Simulation summary

hybrid DFT (HSE06) run on NaInGeSe4 (space group P21/c, monoclinic) finished: calculated Eg (direct) = 2.43 eV
hybrid DFT (HSE06) run on ordered In0.75Al0.25Sb (space group P-43m, cubic) finished: calculated Eg (direct) = 0.78 eV, calculated energy gap including spin-orbit interaction = 0.53 eV, volumetric mass density = 5.32 g/cm3, energy above the convex hull of competing phases = 9 meV per atom
hybrid DFT (HSE06) run on baddeleyite-type TaON finished: calculated Eg (direct) = 3.37 eV [experiment: smallest direct gap 2.67 eV (powder, optical)]
hybrid DFT (HSE06) run on Li2MgSi (space group P-43m, cubic) finished: calculated Eg (direct) = 0.60 eV, volumetric mass density = 1.73 g/cm3, energy above the convex hull of competing phases = -22 meV per atom
HSEsol run on chalcopyrite CuAlS2 (space group I-42d) finished: calculated Eg (direct) = 3.07 eV, volumetric mass density = 3.54 g/cm3, energy above the convex hull of competing phases = -78 meV per atom [experiment: band gap 3.49 eV (300 K, optical), density 3.47 g/cm³ (chalcopyrite)]
hybrid DFT (HSE06) run on Ca3W2O9 (space group R-3c, rhombohedral) finished: calculated Eg (direct) = 4.34 eV, calculated energy gap including spin-orbit interaction = 4.20 eV, volumetric mass density = 6.24 g/cm3, energy above the convex hull of competing phases = 71 meV per atom
hybrid DFT (HSE06) run on La4Ga2O9 (space group P21/c) finished: calculated Eg (direct) = 5.37 eV, calculated energy gap including spin-orbit interaction = 5.36 eV, volumetric mass density = 5.70 g/cm3, energy above the convex hull of competing phases = -20 meV per atom
r2SCANh run on Na2W2O7 (space group Cmc21) finished: calculated Eg (direct) = 3.73 eV, volumetric mass density = 6.36 g/cm3, energy above the convex hull of competing phases = 11 meV per atom
hybrid DFT (HSE06) run on CaAl4O7 (space group C2/c) finished: calculated Eg (direct) = 5.83 eV
HSE06+D3 run on In2TiF6 (space group P-3m1) finished: calculated Eg (direct) = 1.49 eV, volumetric mass density = 3.76 g/cm3, energy above the convex hull of competing phases = 57 meV per atom
hybrid DFT (HSE06) run on AlGeSe3 (space group P-31m, trigonal) finished: calculated Eg (direct) = 2.54 eV, calculated energy gap including spin-orbit interaction = 2.10 eV
hybrid DFT (HSE06) run on La4O4Se2S (space group Amm2) finished: calculated Eg (direct) = 2.53 eV
DFT (r2SCAN) run on rock salt PmN (remark: 4f levels left out) finished: calculated Eg (direct) = 0.29 eV
hybrid DFT (HSE06) run on Ca3WO6 (space group P21/c, monoclinic) finished: calculated Eg (direct) = 4.98 eV, volumetric mass density = 5.17 g/cm3, energy above the convex hull of competing phases = 21 meV per atom
r2SCANh run on V4O7 (space group P-1, triclinic) finished: calculated Eg (direct) = 1.07 eV, volumetric mass density = 4.75 g/cm3, energy above the convex hull of competing phases = -2 meV per atom [experiment: band gap 0.15 eV]
hybrid DFT (HSE06) run on In2O3 (space group Pbcn) finished: calculated Eg (direct) = 2.48 eV [experiment: In2O3 (Ia-3): band gap 2.93 eV (single crystal, photoelectron spectroscopy)]
hybrid DFT (HSE06) run on RbNbO3 (space group P4mm) finished: calculated Eg (direct) = 4.07 eV
hybrid DFT (HSE06) run on AgZnGaS3 (space group I-42d, tetragonal) finished: calculated Eg (direct) = 2.38 eV
HSE06+D3 run on SiAs4S7 (space group P-3m1, trigonal) finished: calculated Eg (direct) = 0.64 eV, volumetric mass density = 4.07 g/cm3, energy above the convex hull of competing phases = 245 meV per atom
hybrid DFT (HSE06) run on Ga2TeSe2 (space group I41md, tetragonal) finished: calculated Eg (direct) = 2.66 eV
hybrid DFT (HSE06) run on wurtzite-stannite Cu2MgSiS4 finished: calculated Eg (direct) = 3.11 eV [experiment: band gap 3.2 eV (powder, UV/Vis/NIR diffuse reflectance)]
hybrid DFT (HSE06) run on thiospinel MnSc2S4 finished: calculated Eg (direct) = 2.36 eV
hybrid DFT (HSE06) run on Na3Si3N5 (space group P-1) finished: calculated Eg (direct) = 4.64 eV
hybrid DFT (HSE06) run on Sc2MoO6 (space group P321) finished: calculated Eg (direct) = 3.79 eV